DFT results

MoRu (space group P-6m2), -1% uniaxial strain along [11-20] / DFT-PBEsol / theoretical band gap 0.00 eV; vs measured: unstrained Mo0.5Ru0.5 (alloy): band gap 0 eV (a metal, no gap)
CdBr$_{2}$, sheet / PBE+D3(BJ) / electron affinity 3.94 eV
BaSrTi$_{2}$O$_{6}$ (space group Amm2), (010)-plane biaxial strain: +1% / rev-vdW-DF2 / electron effective mass 0.66 electron masses
KLaNBr (space group R3m), (11-20)-plane biaxial strain: +1.6% / DFT-PBEsol / volume 25.2 Å³ per atom
rock-salt NaBr (space group Fm-3m), (111)-plane biaxial strain: -0.75% / PET-MAD-S 1.6 (machine-learned potential) / volume 26.1 Å³ per atom; vs measured: unstrained NaBr (Fm-3m): volume 26.64 Å³/atom (diffraction)
LiMnVF$_{6}$ (space group P4$_{2}$nm), (110)-plane biaxial strain: -1.5% / DFT (r2SCAN) / volume 11.2 Å³ per atom; vs measured: unstrained LiMnVF6 (P42nm): volume 11.72 Å³/atom (293 K, diffraction)
CrVBi2 (space group P-3m1) / PET-OMat-S (machine-learned potential) / bulk modulus 72 GPa
BiSbSeTe$_{2}$ (space group R3m) / PBEsol+D3(BJ) / formation energy -0.25 eV per atom
ScInGa2O6 (space group P-3m1) / MACE-MPA-0 (machine-learned potential) / elastic constant C44 96.16 GPa / Poisson's ratio (Hill average) 0.305 / longitudinal speed of sound in a polycrystal 6.875 km/s / transverse speed of sound in a polycrystal 3.642 km/s / elastic Debye temperature 534.0 K
K$_{2}$Mn$_{6}$O$_{7}$ (space group P4$_{2}$/mnm) / PBE+U / formation energy -1.87 eV per atom
ZnTe, (001)-plane biaxial strain: +1.6% / GW (G0W0 from PBE) / theoretical smallest direct gap 2.099 eV; vs measured: unstrained ZnTe (F-43m): band gap 2.39 eV (2 K)
AgCuPdSn (space group R3m) / DFT (r2SCAN) / volume 16.3 Å³ per atom
TaHf$_{7}$Si$_{8}$ (space group Pmmm) / DFT (r2SCAN) / volume 17.3 Å³ per atom
TaNbC2 (space group Pmm2) / DFT-PBE / density 10.66 g/cm³ / mean distance to the nearest neighbour 2.270 Å
CO$_{2}$ (space group P6$_{2}$22) / PET-OMat-S (machine-learned potential) / volume 8.3 Å³ per atom; vs measured: CO2 (Pa-3): volume 14.82 Å³/atom (150 K, diffraction)
KLaC$_{2}$O$_{6}$ (space group Cm) / HSE06@PBE (remark: doubtful) / theoretical band gap 7.57 eV
Hf$_{2}$CrN$_{3}$ (space group P-3m1), (0001)-plane biaxial strain: +4.5% / DFT-PBE / lattice constant a 3.306 Å / density 11.10 g/cm³ / mean distance to the nearest neighbour 2.227 Å / longest distance from Hf to its first shell of neighbours 2.329 Å / strain normal to the (0001) plane -4.198 %
MnAs$_{2}$O$_{6}$ (space group P-31m) / DFT (LDA) / magnetic moment 0.56 μB per atom
TaNbO$_{5}$ (space group Pmm2) / PBE0@PBE / theoretical smallest direct gap 5.225 eV
Mo$_{3}$Cr$_{3}$Si$_{2}$ (space group R32), +3% strain applied along the [0001] axis / DFT (r2SCAN) / volume 13.2 Å³ per atom
Sn2BiTaO6 (space group P4/mmm) / MACE-MPA-0 (machine-learned potential) (remark: without LO-TO splitting) / highest zone-center phonon 763 cm⁻¹
GeSiO4 (space group Cmmm), on the lattice of SnSiO4 / MACE-MPA-0 (machine-learned potential) (remark: without LO-TO splitting) / highest zone-center phonon 721 cm⁻¹
TaSiCSn (space group Pmm2), -1% strain applied along the [001] axis / DFT (r2SCAN) / theoretical band gap 0.00 eV
Ir / DFT-PBEsol (remark: doubtful) / elastic Debye temperature 447.4 K; vs measured: Debye temperature 425 K (A1)